With r2SCAN50, we obtain for Pb2HfZr5O14 (Pm) a calculated electronic band gap of 6.93 eV.
With HSE06, we obtain for a (010) slab of NbRhNi (Amm2) (5.4 Å film) a calculated electronic band gap of 0.00 eV.
With HSE06, we obtain for the (100) surface of La2TaN3O (Immm) (9.9 Å film) a calculated electronic band gap of 1.69 eV.
Calculations on Ni5Si2 (Cccm) with HSE06 yield a calculated electronic band gap of 0.00 eV.
Calculations on a (110) slab of AgCu7 (P4/mmm) (9.2 Å film) with PBEsol yield a calculated electronic band gap of 0.00 eV.
When U3O8 (Amm2) is measured, the band gap is 1.89 eV (film, UV-vis spectroscopy). Calculations on U3O8 (P-31m) with PBEsol+U (remark: doubtful) yield a calculated electronic band gap of 0.00 eV.
Calculations on Mg4SnSb (P4/mmm) with BEEF-vdW yield a calculated electronic band gap of 0.00 eV.
With HSE06, we obtain for the (010) surface of Ba4AsSe2 (Cmcm) (15.1 Å film) a calculated electronic band gap of 0.00 eV.